First-principles data

crystal	symmetry	case	theory	result	experimental value
Li₂AgBiBr₆	#146	+1% isotropic strain within the (0001) plane	DFT-HSE06	calculated Eg (direct) 3.961 eV	-
Cd₂HgSTe₂	#44	-	HISS	calculated Eg (direct) 1.252 eV; direction-averaged hole mass mh (harmonic mean) 0.234 m_e	-
HfSn₂S₅Se	#8	-	GW (G0W0 from PBE)	calculated Eg (direct) 1.622 eV	-
ordered ZnS₀.₄Se₀.₂Te₀.₄	#160	-	DFT-HSE06	calculated Eg (direct) 1.342 eV	-
SnGe2SiTe8	P-4	-	PBE0	calculated Eg (direct) 1.856 eV	-
Pb₂HgSn₂S₅	#166	-	DFT-HSE06	calculated Eg (direct) 0.635 eV; direction-averaged hole mass mh (harmonic mean) 0.319 m_e	-
alpha-calcium difluoride	-	+1% isotropic strain within the (110) plane	DFT-HSE06	calculated Eg (direct) 9.543 eV	unstrained CaF2 (Fm-3m): smallest direct gap = 12.1 eV (far-UV reflectance)
ZrSnS₄	#82	-	rSCAN	calculated Eg (direct) 1.902 eV	-